First-principles data

crystal, space group, system, theory, result, measured
Zr6NbN7, R-3m, -1% biaxial strain in the (0001) plane, DFT (PBEsol), lattice constant a 3.170 angstrom; c lattice constant 55.28 angstrom; volumetric mass density 7.643 g/cm^3; mean nearest-neighbour (NN) spacing 2.250 angstrom; d_min(Nb–first shell) 2.215 angstrom; maximum first-shell Nb–neighbour separation r_max 2.215 angstrom, -
Au4Ag5Sn3, P3m1, -1.2% biaxial strain in the (0001) plane, DFT (PBEsol), lattice constant a 4.657 angstrom; c lattice constant 11.70 angstrom; volumetric mass density 12.72 g/cm^3; mean nearest-neighbour (NN) spacing 2.838 angstrom; d_min(Au–first shell) 2.820 angstrom; maximum first-shell Au–neighbour separation r_max 3.386 angstrom, -
ScFe4Ni5Al2, P4/mmm, -, DFT (PBE), lattice constant a 3.586 angstrom; c lattice constant 11.40 angstrom, -
1T-TiTe2, P-3m1, at 4 GPa, PBE+D3(BJ), lattice constant a 3.611 angstrom; c lattice constant 6.192 angstrom; volumetric mass density 7.198 g/cm^3; mean nearest-neighbour (NN) spacing 2.713 angstrom; d_min(Te–first shell) 2.713 angstrom; maximum first-shell Te–neighbour separation r_max 2.713 angstrom, "TiTe2 (CdI2 type, P-3m1) at ambient pressure: a = 3.782 Å (X-ray diffraction), density = 6.26 g/cm³ (X-ray diffraction)"
Ga3AlP4, P3m1, -, DFT (PBEsol), lattice constant a 3.839 angstrom; c lattice constant 12.65 angstrom; volumetric mass density 3.704 g/cm^3; mean nearest-neighbour (NN) spacing 2.355 angstrom; d_min(P–first shell) 2.354 angstrom; maximum first-shell P–neighbour separation r_max 2.375 angstrom, -
Li2Sr2CTe, Pmn21, -1.6% uniaxial strain along [100], DFT (PBEsol), lattice constant a 4.044 angstrom; cell length b 7.530 angstrom; c lattice constant 8.524 angstrom; volumetric mass density 4.206 g/cm^3; mean nearest-neighbour (NN) spacing 2.523 angstrom; d_min(Te–first shell) 2.759 angstrom, -
Sr2TiSnO6, P4mm, -, DFT-LDA, lattice constant a 5.565 angstrom; c lattice constant 3.985 angstrom; volumetric mass density 5.891 g/cm^3; mean nearest-neighbour (NN) spacing 2.079 angstrom, -
Cu2InGaO4, P-3m1, at 3 GPa, DFT (PBEsol), lattice constant a 3.107 angstrom; c lattice constant 11.52 angstrom; volumetric mass density 6.474 g/cm^3; mean nearest-neighbour (NN) spacing 1.890 angstrom, -
CoZr3Ni2Si3, P3m1, -2% biaxial strain in the (0001) plane, DFT (PBE), lattice constant a 3.884 angstrom; c lattice constant 11.39 angstrom; volumetric mass density 5.958 g/cm^3; mean nearest-neighbour (NN) spacing 2.447 angstrom; d_min(Si–first shell) 2.376 angstrom; maximum first-shell Si–neighbour separation r_max 2.896 angstrom, -
WS2, R3m, at 3 GPa, rev-vdW-DF2, lattice constant a 3.151 angstrom; c lattice constant 17.82 angstrom; volumetric mass density 8.063 g/cm^3; mean nearest-neighbour (NN) spacing 2.407 angstrom; minimum nearest-neighbour distance for W 2.407 angstrom, "WS2 (3R, R3m) at ambient pressure: density = 7.73 g/cm³; WS2 (R3m) at ambient pressure: a = 3.158, c = 18.49 Å (diffraction)"
In4BP5, Cm, +2% biaxial strain in the (001) plane, r2SCAN meta-GGA, lattice constant a 13.38 angstrom; cell length b 4.039 angstrom; c lattice constant 9.755 angstrom; volumetric mass density 4.526 g/cm^3; mean nearest-neighbour (NN) spacing 2.345 angstrom; d_min(In–first shell) 2.529 angstrom, -
VPtS4, P2/m, at 2 GPa, PBE+D3(BJ), lattice constant a 4.990 angstrom; cell length b 3.383 angstrom; c lattice constant 5.948 angstrom; volumetric mass density 6.189 g/cm^3; mean nearest-neighbour (NN) spacing 2.363 angstrom; d_min(Pt–first shell) 2.375 angstrom, -
CuAlCr4S8, F-43m, -0.5% biaxial strain in the (111) plane, DFT (PBE), lattice constant a 9.941 angstrom; volumetric mass density 3.752 g/cm^3; mean nearest-neighbour (NN) spacing 2.315 angstrom; d_min(S–first shell) 2.288 angstrom; maximum first-shell S–neighbour separation r_max 2.448 angstrom; out-of-plane strain normal to (111) 0.382 %, "unstrained CuAlCr4S8 (cubic breathing pyrochlore (A-site ordered spinel), F-43m): a = 9.903 Å (25 K, powder XRD)"
Sn4S7Te, R3m, +1% biaxial strain in the (0001) plane, DFT (PBEsol), lattice constant a 7.581 angstrom; c lattice constant 17.79 angstrom; volumetric mass density 4.652 g/cm^3; mean nearest-neighbour (NN) spacing 2.602 angstrom; d_min(Sn–first shell) 2.575 angstrom; maximum first-shell Sn–neighbour separation r_max 2.879 angstrom, -
HfZr2MoC2N2, Cm, -, r2SCAN meta-GGA, lattice constant a 12.47 angstrom; cell length b 3.191 angstrom; c lattice constant 5.542 angstrom; volumetric mass density 8.543 g/cm^3; mean nearest-neighbour (NN) spacing 2.242 angstrom; lattice angle β of the conventional cell 116.2 deg, -
FeNiTe2, P-3m1, -, DFT (PBEsol), lattice constant a 3.894 angstrom; c lattice constant 5.218 angstrom; volumetric mass density 8.958 g/cm^3; mean nearest-neighbour (NN) spacing 2.578 angstrom; d_min(Te–first shell) 2.567 angstrom; maximum first-shell Te–neighbour separation r_max 2.633 angstrom, -
Pr2TiAlO6, R-3, -1% uniaxial strain along [0001], DFT (PBE), lattice constant a 5.495 angstrom; c lattice constant 13.14 angstrom; volumetric mass density 6.563 g/cm^3; mean nearest-neighbour (NN) spacing 2.028 angstrom; d_min(Pr–first shell) 2.471 angstrom; maximum first-shell Pr–neighbour separation r_max 2.471 angstrom, -
Sn2GeSi3N8, Pm, +1% biaxial strain in the (001) plane, DFT (PBEsol), lattice constant a 8.114 angstrom; cell length b 3.115 angstrom; c lattice constant 8.084 angstrom; volumetric mass density 4.707 g/cm^3; mean nearest-neighbour (NN) spacing 1.793 angstrom; d_min(Si–first shell) 1.724 angstrom, -
MgCdZn2O4, Pm, -, DFT (PBE), lattice constant a 5.402 angstrom; cell length b 3.360 angstrom; c lattice constant 5.903 angstrom; volumetric mass density 5.136 g/cm^3; mean nearest-neighbour (NN) spacing 2.012 angstrom; lattice angle β of the conventional cell 90.40 deg, -
YNbCS, R3m, at 6 GPa, r2SCAN meta-GGA, lattice constant a 3.415 angstrom; c lattice constant 18.22 angstrom; volumetric mass density 6.113 g/cm^3; mean nearest-neighbour (NN) spacing 2.365 angstrom; d_min(S–first shell) 2.583 angstrom; maximum first-shell S–neighbour separation r_max 2.782 angstrom, -
Mg2STe, P3m1, -1% biaxial strain in the (11-20) plane, DFT (PBEsol), lattice constant a 4.257 angstrom; c lattice constant 6.866 angstrom; volumetric mass density 3.176 g/cm^3; mean nearest-neighbour (NN) spacing 2.523 angstrom; d_min(Te–first shell) 2.706 angstrom; maximum first-shell Te–neighbour separation r_max 2.787 angstrom, -
Li2PdAl, F-43m, -, DFT (PBEsol), lattice constant a 6.037 angstrom; volumetric mass density 4.447 g/cm^3; mean nearest-neighbour (NN) spacing 2.614 angstrom, a = 6.033 Å (diffraction)
AlBN2, P3m1, -3.6% biaxial strain in the (0001) plane, DFT (PBE), lattice constant a 2.768 angstrom; c lattice constant 4.744 angstrom; volumetric mass density 3.472 g/cm^3; mean nearest-neighbour (NN) spacing 1.628 angstrom; d_min(N–first shell) 1.523 angstrom; maximum first-shell N–neighbour separation r_max 1.898 angstrom, -
KSrHfBiO6, F-43m, +1.5% biaxial strain in the (111) plane, DFT (PBE), lattice constant a 8.403 angstrom; volumetric mass density 6.833 g/cm^3; mean nearest-neighbour (NN) spacing 2.249 angstrom; d_min(Sr–first shell) 2.884 angstrom; maximum first-shell Sr–neighbour separation r_max 3.008 angstrom; out-of-plane strain normal to (111) -1.084 %, -
Ga2AlAs3, P3m1, +1.5% biaxial strain in the (0001) plane, DFT (PBEsol), lattice constant a 4.084 angstrom; c lattice constant 9.772 angstrom; volumetric mass density 4.602 g/cm^3; mean nearest-neighbour (NN) spacing 2.466 angstrom; d_min(Al–first shell) 2.463 angstrom; maximum first-shell Al–neighbour separation r_max 2.483 angstrom, -
Ge3Si3N8, C2, +1% biaxial strain in the (010) plane, DFT (PBE), lattice constant a 9.527 angstrom; cell length b 6.617 angstrom; c lattice constant 6.687 angstrom; volumetric mass density 4.571 g/cm^3; mean nearest-neighbour (NN) spacing 1.778 angstrom; d_min(Si–first shell) 1.744 angstrom, -
HfZrNb2N4, P2/m, -1.6% biaxial strain in the (001) plane, DFT (PBEsol), lattice constant a 5.350 angstrom; cell length b 3.100 angstrom; c lattice constant 5.524 angstrom; volumetric mass density 9.805 g/cm^3; mean nearest-neighbour (NN) spacing 2.204 angstrom; d_min(Hf–first shell) 2.197 angstrom, -
W3MoS2Se6, P3m1, -, PBE+D3(BJ), lattice constant a 3.247 angstrom; c lattice constant 25.21 angstrom; volumetric mass density 8.551 g/cm^3; mean nearest-neighbour (NN) spacing 2.493 angstrom; d_min(W–first shell) 2.419 angstrom; maximum first-shell W–neighbour separation r_max 2.538 angstrom, -
Y5Ni19B6, P6/mmm, -, DFT (PBE), lattice constant a 4.971 angstrom; c lattice constant 17.01 angstrom, -
EuGeN2, P3m1, +2% biaxial strain in the (0001) plane, DFT (PBEsol), lattice constant a 3.542 angstrom; c lattice constant 5.754 angstrom; volumetric mass density 6.708 g/cm^3; mean nearest-neighbour (NN) spacing 1.997 angstrom; d_min(Eu–first shell) 2.260 angstrom; maximum first-shell Eu–neighbour separation r_max 2.470 angstrom, -
CoPtCu6, P-6m2, -, DFT (PBE), lattice constant a 5.213 angstrom; c lattice constant 4.237 angstrom; volumetric mass density 10.58 g/cm^3; mean nearest-neighbour (NN) spacing 2.576 angstrom; d_min(Pt–first shell) 2.607 angstrom; maximum first-shell Pt–neighbour separation r_max 2.618 angstrom, -
BaNd2MnS5, I4/mcm, -, DFT (PBE), lattice constant a 7.912 angstrom; c lattice constant 13.66 angstrom, "a = 7.858, c = 13.781 Å (diffraction)"